DFT results

With GGA-PBEsol, we obtain for Hf2RhCu3 in P4mm (at 4 GPa) a volume per atom of 14.6 Å^3/atom. Calculations on orthorhombic Ta-Pb compound Ta2Pb in No. 63 with GGA-PBEsol yield a volume per atom of 19.3 Å^3/atom. Calculations on trigonal ordered Mg0.25Cd0.75S0.75Se0.25 in No. 156 (P = 1 GPa) with SG4 yield a volume per atom of 24.6 Å^3/atom. With PET-OMAD-S+D3(BJ) (machine-learned potential), we obtain for orthorhombic Cd3 Se2 Te1 in No. 21 a volume per atom of 29.1 Å^3/atom. With HSE06+D3(BJ), we obtain for cubic NO2 in Im-3 a volume per atom of 13.8 Å^3/atom. In the lab, NO2 (Im-3) shows a volume of 12.94 Å³/atom (100 K, diffraction). Calculations on monoclinic As3 B2 Ga2 N1 in No. 8 with r²SCAN yield a volume per atom of 15.3 Å^3/atom. Calculations on tetragonal Ca2CuZnO4 (calcium copper zinc oxide) in No. 123 with r²SCAN yield a volume per atom of 14.6 Å^3/atom. With r2SCAN+D3(BJ), we obtain for monoclinic Br3 Cl1 H3 I2 Y3 in No. 8 a volume per atom of 23.6 Å^3/atom. Calculations on cubic Mn-Al compound MnAl in No. 221 ((111) plane strained biaxially by -1%) with GGA-PBEsol yield a volume per atom of 12.2 Å^3/atom. With SCAN+rVV10, we obtain for ZnIn2S2TeSe in P1 a volume per atom of 26.8 Å^3/atom. Calculations on orthorhombic Ca3MgC8 (calcium magnesium carbide) in No. 71 with GGA-PBEsol yield a volume per atom of 15.8 Å^3/atom. Calculations on tetragonal Ba2 O1 Te1 in No. 129 with GGA-PBEsol yield a volume per atom of 30.9 Å^3/atom. Experiment gives it a volume of 31.49 Å³/atom (200 K, diffraction). With r²SCAN, we obtain for tetragonal Al1 As2 In2 Sb1 in No. 119 (P = 4.5 GPa) a volume per atom of 26.6 Å^3/atom. With rVV10, we obtain for rhombohedral Bi1 In1 S6 Sb2 in No. 160 a volume per atom of 25.0 Å^3/atom. With PET-OMAD-S (machine-learned potential), we obtain for BaSrCaAs2 in Cmc21 a volume per atom of 32.7 Å^3/atom. With MACE-MPA-0 (machine-learned potential), we obtain for TiCr5Se6 in P-31m a volume per atom of 19.0 Å^3/atom. With r²SCAN, we obtain for monoclinic Ba2SnPbO6 (barium tin lead oxide) in No. 12 a volume per atom of 14.9 Å^3/atom. Calculations on orthorhombic NaBiHf2O6 (sodium bismuth hafnium oxide) in No. 44 (uniaxial strain ε = -1% along [001]) with GGA-PBEsol yield a volume per atom of 13.0 Å^3/atom. With DFT-LDA, we obtain for monoclinic As2 Hg3 I2 in No. 12 a volume per atom of 29.1 Å^3/atom. With r²SCAN, we obtain for monoclinic MgCdZnTe3 (magnesium cadmium zinc telluride) in No. 8 a volume per atom of 32.4 Å^3/atom. With r2SCAN+D4, we obtain for Sb2S2Te in R-3m (-0.75% biaxial strain in the (0001) plane) a volume per atom of 26.8 Å^3/atom. With HSE, we obtain for monoclinic Bi1 F1 O3 S1 in No. 11 a volume per atom of 17.7 Å^3/atom. With r²SCAN, we obtain for alpha-BeO (uniaxial strain ε = -1% along [11-20]) a volume per atom of 6.8 Å^3/atom. As measured, unstrained BeO (P63mc) has a volume of 6.90 Å³/atom (diffraction). With r2SCAN+rVV10+SOC, we obtain for rhombohedral As2 Ge1 Te4 in No. 166 a volume per atom of 27.8 Å^3/atom. Calculations on hexagonal HfWRuC (hafnium tungsten ruthenium carbide) in No. 187 with SCAN yield a volume per atom of 13.5 Å^3/atom. With r2SCAN+D3(BJ)-ATM, we obtain for Y2C electride in R-3m (-1.6% biaxial strain in the (0001) plane) a volume per atom of 22.3 Å^3/atom. When unstrained Y2C (R-3m) is measured, the volume is 22.71 Å³/atom (diffraction). Calculations on rhombohedral ordered Mg0.5Zn0.5S0.75Te0.25 in No. 160 with GGA-PBEsol yield a volume per atom of 23.0 Å^3/atom. With r²SCAN, we obtain for rhombohedral ordered Cs0.5K0.5Ga0.5In0.5Cl3 in No. 146 a volume per atom of 30.2 Å^3/atom. Calculations on tetragonal Bi1 Cu1 O1 Se1 in No. 129 ((001) plane strained biaxially by -1.5%) with r²SCAN yield a volume per atom of 17.1 Å^3/atom. Calculations on hexagonal Cl2 I1 K1 in No. 194 with HSE yield a volume per atom of 42.9 Å^3/atom. Measurements on Cl2 I1 K1 (P21/c) find a volume of 33.47 Å³/atom (diffraction). With GAM, we obtain for Na4HgP2 in R-3m a volume per atom of 27.3 Å^3/atom. Experiment gives it a volume of 26.32 Å³/atom (diffraction). Calculations on trigonal Mg1 Se1 Te2 Zn2 in No. 156 with GGA-PBEsol yield a volume per atom of 27.6 Å^3/atom.